Computed values

chromium molybdenum arsenide (CrMoAs4) [#187], 1:1 superlattice by PBEsol → volume per atom 17.7 A^3/atom
cesium barium antimonide (CsBaSb) [#129] by PBEsol → volume per atom 50.3 A^3/atom
potassium ytterbium selenide (KYbSe2) [#194] by PBEsol → volume per atom 27.2 A^3/atom; vs measured: KYbSe2 (R-3m): volume 27.68 Å³/atom (293 K, diffraction)
intermetallic VWIr4 [#13], 2:2 superlattice by r2SCAN → volume per atom 14.3 A^3/atom
intermetallic Cu3Ag3Al2 [#11], 2:2 superlattice by PBEsol → volume per atom 14.2 A^3/atom
intermetallic Sc2RuLi [#225] by HSE06 → volume per atom 17.2 A^3/atom
intermetallic Zr3Cu2In [#123] by PBEsol → volume per atom 18.2 A^3/atom
ordered BaMg2Zn0.5Cd0.5Au [#99], 1:1 superlattice by HSE06 → volume per atom 27.0 A^3/atom
CdS3Se3Zn5 [#146], 1:1 superlattice by r2SCAN → volume per atom 22.0 A^3/atom
TiNbC [P3m1], 1 + 1 superlattice by PBEsol+D3(BJ)-ATM → volume per atom 12.9 A^3/atom
ordered Ta1.5Nb1.5Te [#148], 2:2 superlattice by PBEsol → volume per atom 17.9 A^3/atom
intermetallic CoPb2 [#140] by r2SCAN → volume per atom 20.6 A^3/atom
CN2Zr4 [#119] by PBEsol → volume per atom 13.9 A^3/atom
SrCaCo4Ga4 [F222], 1 + 1 superlattice by r2SCAN → volume per atom 17.6 A^3/atom
TaNbPd2 [Pccm], 2 + 2 superlattice by HSE06 → volume per atom 16.4 A^3/atom
As2O6U [#12] by MACE-MPA-0+D3(BJ) (machine-learned potential) → volume per atom 13.9 A^3/atom
intermetallic YLu [#164], 4:4 superlattice by r2SCAN+SOC → volume per atom 31.1 A^3/atom
KNaPo [P4/nmm] by PET-MAD-S 1.6 (machine-learned potential) → volume per atom 36.7 A^3/atom
ferroelectric LiO3Ta by HSE06 → volume per atom 10.5 A^3/atom; vs measured: volume 10.57 Å³/atom (293 K, diffraction)
B2 AlRh by r2SCAN → volume per atom 13.2 A^3/atom
nickel boride (Ni2B) [#140] by HSE06 → volume per atom 8.5 A^3/atom; vs measured: volume 8.82 Å³/atom (diffraction)
CuHg2BSe4 [I-4] by MACE-MPA-0+D3(BJ) (machine-learned potential) → volume per atom 22.5 A^3/atom
HfTaSi [Ima2] by r2SCAN → volume per atom 17.1 A^3/atom
L12 PbPt3 by r2SCAN → volume per atom 17.2 A^3/atom; vs measured: volume 16.71 Å³/atom (diffraction)
ordered Mg0.5Zn1.5CoSn0.5Si0.5 [#156], 1:1 superlattice by r2SCAN → volume per atom 14.8 A^3/atom
intermetallic CoInSn [#125], 2:2 superlattice by HSE06 → volume per atom 18.1 A^3/atom
Ti2Co4CuRh [P4/mmm], 1 + 1 superlattice by MACE-MPA-0 (machine-learned potential) → volume per atom 12.2 A^3/atom
ruthenium boride (RuB2) [#59] by r2SCAN → volume per atom 9.0 A^3/atom; vs measured: volume 8.97 Å³/atom (diffraction)
intermetallic Zr2WAu [#123] by SevenNet-l3i5 (machine-learned potential) → volume per atom 19.9 A^3/atom
Rh4Cu [I4/mmm] by MACE-MPA-0 (machine-learned potential) → volume per atom 13.7 A^3/atom
intermetallic AgCu3Au3In [#187], 3:3 superlattice by PBEsol → volume per atom 15.5 A^3/atom
TiFe2Ga [P4/mmm] by r2SCAN (remark: doubtful: it relaxed to a cell whose proportions differ from the given one's by over 8%) → volume per atom 13.2 A^3/atom; vs measured: TiFe2Ga (Fm-3m): volume 12.54 Å³/atom (diffraction)